Calculated properties

According to MACE-MPA-0 (machine-learned potential), KYNb2O6 in P4/mmm (remark: without LO-TO splitting) has a highest phonon wavenumber at q = 0 (without LO–TO splitting) of 633 cm⁻¹.
According to HSE06, a 2D form of CrAgP<sub>2</sub>Se<sub>6</sub> has a calculated bandgap of 1.86 eV.
According to PET-OMat-S (machine-learned potential), FeNiAgPb in P4mm (remark: without LO-TO splitting) has a highest phonon wavenumber at q = 0 (without LO–TO splitting) of 174 cm⁻¹.
According to PBE+D3(BJ), TiSe<sub>2</sub> in P-3m1 (constrained to the SnSe<sub>2</sub> lattice) has a ⟨v<sub>F</sub>⟩ of 1.997 10⁵ m/s.
At the LDA level, B11 AgZr in P4/nmm (under biaxial strain of -1.5% in the (100) plane) shows a volume per atom of 18.7 Å³/atom. Experimentally, unstrained AgZr (P4/nmm) has a volume of 19.85 Å³/atom (diffraction).
According to PET-OMAD-S (machine-learned potential), VTaO<sub>5</sub> in Cmcm has a volume per atom of 16.0 Å³/atom. As measured, VTaO5 (Pnma) has a volume of 16.19 Å³/atom (diffraction).
According to PBE+rVV10L, TaNb3W4Mo4 in Cm (remark: doubtful: it includes the strain energy of another functional's geometry) has a heat of formation of -0.05 eV/atom.
According to r²SCAN, Mg<sub>3</sub>SeTe<sub>2</sub> in Imm2 (under biaxial strain of +2.25% in the (010) plane) has a min. optical phonon freq. at Γ (imag. as negative) of 56.97 cm⁻¹.
According to PBEsol, GeZn<sub>2</sub>O<sub>3</sub> in P3m1 has an electron effective mass of 0.80 mₑ.
According to GFN1-xTB (tight binding), ordered Ge<sub>0.75</sub>Si<sub>0.25</sub> in P-6m2 (uniaxially strained by -1% along [0001]) has a volume per atom of 23.6 Å³/atom.
At the PBE level, SiO2 in C2/c (remark: doubtful) shows a hole effective mass (harmonic mean over directions) of 2.425 mₑ.
At the r²SCAN level, PbCdSSe in R3m (under biaxial strain of +1% in the (10-10) plane) shows a calculated bandgap of 0.82 eV.
At the PBE+D3(BJ) level, InTlTe<sub>5</sub> in I-4 (I-4 ordered phase, 33% dissimilar pairs) shows a volume per atom of 34.3 Å³/atom.
According to LAK, MoW<sub>5</sub>TiTa in R3m (remark: doubtful: it includes the strain energy of another functional's geometry) has a heat of formation of -0.02 eV/atom.
According to r²SCAN, NbBiSe<sub>4</sub> in Cmmm has a volume per atom of 28.2 Å³/atom.
At the PBE level, Al<sub>2</sub>LiNaO<sub>4</sub> in C2/m (remark: doubtful) shows a hole effective mass (harmonic mean over directions) of 2.381 mₑ.